Simulation summary

According to SG4, MoNi3 [Pmmm] has a lowest Γ-point phonon frequency excluding acoustic modes (imaginary reported as negative) of 115.0 cm⁻¹.
At the DFT-LDA level, FeIr5 [Cmmm] shows a net magnetization of 0.00 μ_B/atom.
At the CHGNet 0.3.0 (machine-learned potential) level, MAX-phase CGaNb2 (+2.4% equibiaxial strain in (10-10)) (remark: without LO-TO splitting) shows a highest Γ-point phonon frequency of 354 cm⁻¹.
At the HSE06 hybrid DFT level, InGa4P3As2 [R3m] (remark: without LO-TO splitting) shows a highest Γ-point phonon frequency of 385 cm⁻¹.
At the HSE06+D3(BJ) level, orthorhombic Bi2S3 shows a V/N of 23.6 Å^3/atom. As measured, Bi2S3 (Pnma) has a volume of 25.11 Å³/atom (diffraction).
According to DFT-LDA, Al6Cu [C2/m] has a V/N of 15.1 Å^3/atom.
According to HSE06 hybrid DFT, In8PbSn [C2/m] (-0.8% equibiaxial strain in (010)) has a V/N of 27.1 Å^3/atom.
At the r2SCAN meta-GGA level, BrF2Na [P63/mmc] (under an applied pressure of 16 GPa) (remark: doubtful) shows an ε(0) of 4.5.
At the PET-OMAD-S+D3(BJ) (machine-learned potential) level, CTe2 [Ibam] (remark: doubtful: it relaxed to a cell whose proportions differ from the given one's by over 8%; without LO-TO splitting) shows a highest Γ-point phonon frequency of 972 cm⁻¹.
According to SOGGA, CTiV [P4/nmm] (in the unit cell of TiVN) has a density of states within about 0.2 eV of the Fermi energy of 0.736 states/eV per atom.
At the HSE06 hybrid DFT level, Ba3S7Ti2 [I4/mmm] shows a theoretical minimum vertical band gap of 0.808 eV.
At the HSE06 hybrid DFT level, CaGeRu2SiSr [P4mm] shows a V/N of 21.7 Å^3/atom.
At the vdW-DF-C09 level, SSb [P-3m1] ([11-20]–[0001] shear strain: +0.75%) shows an E_strain of 0.138 meV per atom and a tangential stress of 0.274 GPa.
At the r2SCAN meta-GGA level, Pd8Te [I4/mmm] (-2% uniaxial strain along [001]) shows a V/N of 15.5 Å^3/atom.
At the PET-MAD-S 1.6 (machine-learned potential) level, Cu3PtRh2 [Amm2] shows a bulk modulus B of 187 GPa.
At the DFT (PBEsol) level, Ca3OSi [Imma] (-2% equibiaxial strain in (001)) (remark: without LO-TO splitting) shows a highest Γ-point phonon frequency of 423 cm⁻¹.